When ZnHgSe2 in Cm (+2% uniaxial strain along [001], other dimensions held) is calculated with DFT-r2SCAN (remark: without LO-TO splitting), the highest phonon wavenumber at q = 0 (without LO–TO splitting) is 198 cm-1.
When In$_3$AsS$_3$ in Cm ([001] axis strained uniaxially by +3%) is calculated with DFT-HSE06 (remark: without LO-TO splitting), the highest phonon wavenumber at q = 0 (without LO–TO splitting) is 350 cm-1.
When Br$_3$F in Cmc2$_1$ (at 2 GPa) is calculated with r²SCAN+D3(BJ) (remark: without LO-TO splitting), the highest phonon wavenumber at q = 0 (without LO–TO splitting) is 421 cm-1.
When thallium magnesium aluminum chloride (TlMgAlCl$_6$) in P312 is calculated with PET-OMat-S (machine-learned potential) (remark: without LO-TO splitting), the highest phonon wavenumber at q = 0 (without LO–TO splitting) is 364 cm-1.
When sodium uranium oxide (Na$_3$UO$_4$) in I4/mmm is calculated with DFT-PBEsol (remark: without LO-TO splitting), the highest phonon wavenumber at q = 0 (without LO–TO splitting) is 618 cm-1.
We ran DFT-r2SCAN on ScO$_2$ (scandium dioxide) in P$\bar{1}$ ([001] axis strained uniaxially by +1%) (remark: without LO-TO splitting) and found that its highest phonon wavenumber at q = 0 (without LO–TO splitting) is 1067 cm-1.
We ran SevenNet-0 (machine-learned potential) on magnesium platinum arsenide (Mg$_2$Pt$_3$As) in R$\bar{3}$m (remark: without LO-TO splitting) and found that its highest phonon wavenumber at q = 0 (without LO–TO splitting) is 247 cm-1.
When RbAlPH in P6$_3$mc (biaxially strained by +1.5% in the (0001) plane) is calculated with DFT-PBEsol (remark: without LO-TO splitting), the highest phonon wavenumber at q = 0 (without LO–TO splitting) is 1654 cm-1.
We ran DFT-PBEsol on SrPt2Hg3 in P6/mmm (remark: without LO-TO splitting) and found that its highest phonon wavenumber at q = 0 (without LO–TO splitting) is 174 cm-1.
When LuZrSbO$_6$ in P312 is calculated with SevenNet-0 (machine-learned potential) (remark: without LO-TO splitting), the highest phonon wavenumber at q = 0 (without LO–TO splitting) is 623 cm-1.
When GaSCl in P2$_1$/m is calculated with HSE06+D3 (remark: without LO-TO splitting), the highest phonon wavenumber at q = 0 (without LO–TO splitting) is 441 cm-1.
When Na2AgCl3 in Immm (-2% biaxial strain in the (001) plane) is calculated with PBE0 (remark: without LO-TO splitting), the highest phonon wavenumber at q = 0 (without LO–TO splitting) is 207 cm-1.
When Mg$_2$La$_2$Pd intermetallic in I4/mmm (biaxially strained by +3% in the (001) plane) is calculated with PET-MAD-S 1.6 (machine-learned potential) (remark: without LO-TO splitting), the highest phonon wavenumber at q = 0 (without LO–TO splitting) is 211 cm-1.
We ran DFT-r2SCAN on gallium aluminum arsenide (GaAl$_2$As$_3$) in I$\bar{4}$m2 (biaxially strained by -1.2% in the (110) plane) (remark: without LO-TO splitting) and found that its highest phonon wavenumber at q = 0 (without LO–TO splitting) is 397 cm-1.
When Mn$_2$Fe$_2$HfZrSi$_4$ in C222 is calculated with SevenNet-0 (machine-learned potential) (remark: doubtful: it relaxed to a cell whose proportions differ from the given one's by over 8%; without LO-TO splitting), the highest phonon wavenumber at q = 0 (without LO–TO splitting) is 501 cm-1.
We ran HSEsol on AlB2-type titanium diboride in P6/mmm (biaxially strained by +2.4% in the (10$\bar{1}$0) plane) (remark: without LO-TO splitting) and found that its highest phonon wavenumber at q = 0 (without LO–TO splitting) is 934 cm-1.
When Ba3In2As3P in C2 (at 1 GPa) is calculated with DFT-r2SCAN (remark: without LO-TO splitting), the highest phonon wavenumber at q = 0 (without LO–TO splitting) is 304 cm-1.
When hafnium titanium oxide (HfTi$_2$O) in Cmmm is calculated with DFT-r2SCAN (remark: without LO-TO splitting), the highest phonon wavenumber at q = 0 (without LO–TO splitting) is 543 cm-1.
As measured, SrTiO3 (cubic perovskite, Pm-3m) has a highest zone-centre phonon of 546.1 cm⁻¹ (single crystal, 300 K, FTIR reflectivity). We ran DFT-r2SCAN on SrTiO$_3$ (strontium titanium trioxide) in R3c (remark: without LO-TO splitting) and found that its highest phonon wavenumber at q = 0 (without LO–TO splitting) is 838 cm-1.
We ran DFT-r2SCAN on CdZn2S3 in Cc (at 4 GPa) (remark: without LO-TO splitting) and found that its highest phonon wavenumber at q = 0 (without LO–TO splitting) is 355 cm-1.
We ran PBEsol+D3(BJ) on magnesium mercury telluride (MgHg$_2$Te$_3$) in Imm2 (at 2 GPa) (remark: without LO-TO splitting) and found that its highest phonon wavenumber at q = 0 (without LO–TO splitting) is 285 cm-1.
We ran DFT-PBEsol on yttrium gallium fluoride (YGaF$_6$) in Fm$\bar{3}$m (remark: without LO-TO splitting) and found that its highest phonon wavenumber at q = 0 (without LO–TO splitting) is 638 cm-1.
We ran DFT-r2SCAN on ordered Hg$_{0.5}$Cd$_{0.5}$Te in Pmc2$_1$ (remark: without LO-TO splitting) and found that its highest phonon wavenumber at q = 0 (without LO–TO splitting) is 147 cm-1.
When Ge2ZnS2Te in P3m1 (on the lattice of Ge2SnS2Te) is calculated with DFT-PBEsol (remark: without LO-TO splitting), the highest phonon wavenumber at q = 0 (without LO–TO splitting) is 259 cm-1.
When WMnAl intermetallic in I4mm is calculated with DFT-PBEsol (remark: without LO-TO splitting), the highest phonon wavenumber at q = 0 (without LO–TO splitting) is 357 cm-1.
We ran DFT-r2SCAN on KCu2As2 in I4/mmm (remark: without LO-TO splitting) and found that its highest phonon wavenumber at q = 0 (without LO–TO splitting) is 192 cm-1.
When NbW3 in P4/mmm is calculated with HISS (remark: without LO-TO splitting), the highest phonon wavenumber at q = 0 (without LO–TO splitting) is 279 cm-1.
We ran DFT-PBEsol on Sn$_2$Ge$_3$SiN$_8$ in R3m ([0001] axis strained uniaxially by -0.75%) (remark: without LO-TO splitting) and found that its highest phonon wavenumber at q = 0 (without LO–TO splitting) is 881 cm-1.
We ran DFT-PBEsol on barium scandium oxide (Ba$_3$Sc$_4$O$_9$) in R$\bar{3}$ ((11$\bar{2}$0) plane strained biaxially by +4.5%, remaining dimensions unchanged) (remark: without LO-TO splitting) and found that its highest phonon wavenumber at q = 0 (without LO–TO splitting) is 633 cm-1.
We ran PET-OMat-S (machine-learned potential) on Ti$_5$CuAl$_4$ intermetallic in P4/mmm (remark: without LO-TO splitting) and found that its highest phonon wavenumber at q = 0 (without LO–TO splitting) is 298 cm-1.
When iron copper sulfide (FeCu$_4$S$_4$) in I$\bar{4}$2m ([001] axis strained uniaxially by +2%) is calculated with DFT-PBEsol (remark: without LO-TO splitting), the highest phonon wavenumber at q = 0 (without LO–TO splitting) is 369 cm-1.
When barium lanthanum sulfide (Ba$_2$LaS$_3$) in P$\bar{3}$m1 (in the unit cell of Ca$_2$LaS$_3$) is calculated with DFT-PBEsol (remark: without LO-TO splitting), the highest phonon wavenumber at q = 0 (without LO–TO splitting) is 313 cm-1.